formula & symmetry & case & expt. & functional & remark & result \\
\hline
monoclinic Ge₂Ni₃PtSi₂ & Pm & - & - & LDA (VWN) & - & electronic DOS in a window of about ±0.2 eV centered on the Fermi energy 0.296 states/eV per atom \\
sulvanite copper niobium sulfide & P4̄3m & - & volume 20.80 Å³/atom (294 K, diffraction) & DFT-PBE & - & atomic volume 21.2 Å3/atom \\
Nb2W2Mo & Cm & -1.5% biaxial strain in the (001) plane & - & TPSS & - & electronic DOS in a window of about ±0.2 eV centered on the Fermi energy 0.513 states/eV per atom \\
orthorhombic O₆PbSr₂Zr & Pmm2 & at 6 GPa & - & PET-MAD-S 1.6 (machine-learned potential) & - & atomic volume 14.2 Å3/atom \\
tetragonal B₃Cr₅ & I4/mcm & -3.6% uniaxial deformation along [001] & unstrained B3Cr5 (I4/mcm): volume 9.18 Å³/atom (diffraction) & DFT-PBE & - & atomic volume 9.0 Å3/atom \\
rhombohedral Al₂N₇Sc₅ & R3̄m & - & - & PET-OMat-S (machine-learned potential) & - & E_f -1.71 eV/atom \\
HfVGa4 & Pmmm & - & - & DFT (LDA) & - & magnetization M 0.11 μ_B/atom \\
tetragonal Ba₂NbO₆Pb & P4/mmm & - & - & DFT (LDA) & doubtful: it includes the strain energy of another functional's geometry & E_f -2.68 eV/atom \\
orthorhombic B₃CoHf₃Ru₂ & Amm2 & +2% isotropic strain within the (100) plane & - & DFT-PBEsol & - & atomic volume 12.6 Å3/atom \\
orthorhombic GeO₈Zr₃ & Pmmm & - & - & DFT-PBE & doubtful: it includes the strain energy of another functional's geometry & E_f -2.74 eV/atom \\
tetragonal As₄BGaIn₂ & I4̄ & - & - & PET-OMAD-S (machine-learned potential) & - & elastic stiffness constant C44 46.79 GPa \\
tetragonal AsLi₂NPb & P4/mmm & - & - & rSCAN & doubtful & softest optical mode frequency at q = 0 (negative if unstable) -28.12 cm⁻¹ \\
CoNbS4 & - & sheet, +1.5% uniaxial strain along a shortest lattice vector & - & DFT-PBE & - & CBM depth below vacuum 5.23 eV \\
orthorhombic Hg₂PbS₅Zn₂ & Imm2 & - & - & revTPSS & - & E_f -0.36 eV/atom \\
PbSrTi2O6 & P4/mmm & on the lattice of BaSrTi2O6 & Pb0.5Sr0.5TiO3 (alloy): refractive index 2.27 (film, at 532 nm) & DFT-PBE & - & softest optical mode frequency at q = 0 (negative if unstable) -201.3 cm⁻¹; mean high-frequency relative permittivity 7.390; orientationally averaged refractive index in the long-wavelength limit 2.719 \\
rhombohedral Co₃Cu₂Ni₃ & R3̄m & at 20 GPa & - & DFT-PBE & - & electronic DOS in a window of about ±0.2 eV centered on the Fermi energy 1.197 states/eV per atom; spin polarization ratio near the Fermi energy -75.43 %; maximum site-projected spin moment 1.762 μ_B \\
cubic NiZn₃ & Pm3̄m & - & - & DFT-r2SCAN & - & atomic volume 12.6 Å3/atom \\
monoclinic Ge₂N₈SiSn₃ & Pm & - & - & RPBE & doubtful: it includes the strain energy of another functional's geometry & E_f 0.22 eV/atom \\
monoclinic CdMnS₂ & Cm & - & - & PET-OMat-S (machine-learned potential) & - & atomic volume 24.0 Å3/atom \\
tetragonal GeS₄SbSc & I4̄m2 & - & - & DFT-PBEsol & - & E_f -0.79 eV/atom \\
orthorhombic Si₄TiZr & Amm2 & - & - & LAK & - & electronic DOS in a window of about ±0.2 eV centered on the Fermi energy 0.205 states/eV per atom \\
Cs2O & R-3m & -3% biaxial strain in the (0001) plane, other dimensions held & - & DFT-PBE & - & average nearest-neighbor distance 2.855 angstrom; shortest bond length from O to its first coordination sphere 2.855 angstrom; maximum distance from O to its first-shell neighbors 2.855 angstrom \\
Ru3AuAlB7 & Pm & - & - & DFT-PBEsol & - & calculated band gap E_g 0.00 eV \\
tetragonal ClLuO₄Y₂ & P4/mmm & at 9 GPa & - & DFT-PBEsol & - & calculated minimum direct band gap 1.300 eV \\
rhombohedral B₄N₃P & R3̄m & [11̄00], [112̄0] shear strain component = +4.5% & - & DFT (LDA) & - & calculated minimum direct band gap 2.516 eV \\
rock-salt zirconium monocarbide & - & - & C44 159.3 GPa (rock salt, single crystal), Poisson's ratio 0.2 (face-centred cubic), longitudinal speed of sound 8.24 km/s (298 K), Debye temperature 649 K (calorimetric, per gram-atom of alloy, low-temperature heat capacity) & DFT-PBE & - & elastic stiffness constant C44 152.0 GPa; VRH Poisson's ratio 0.207; v_L (polycrystal) 8.176 km/s; v_t (polycrystal) 4.968 km/s; Θ_D (elastic) 694.2 K \\
tetragonal BiO₃Ru & P4mm & - & - & DFT-PBE & doubtful: it includes the strain energy of another functional's geometry & E_f -0.76 eV/atom \\
Ba2SrTi3O9 & Pmm2 & -1.2% uniaxial strain along [001] & - & SevenNet-l3i5+D3(BJ) (machine-learned potential) & - & atomic volume 12.6 Å3/atom \\
NbW3CN3 & Cm & - & - & DFT-PBEsol & - & E_f -0.18 eV/atom \\
Ga4AsSb3 & Amm2 & - & - & PBEsol+D3 & - & E_f -0.15 eV/atom \\
tetragonal TaW₆ & I4/mmm & -1.5% isotropic strain within the (001) plane & - & DFT-PBE & - & elastic strain energy 12.80 meV per atom; mean in-plane stress σ_∥ (positive = tensile) -8.363 GPa \\
α-cristobalite silicon dioxide & P4₁2₁2 & +1% uniaxial deformation along [110] & unstrained SiO2 (P41212): volume 14.36 Å³/atom (301 K, diffraction) & DFT-PBEsol & - & atomic volume 15.1 Å3/atom \\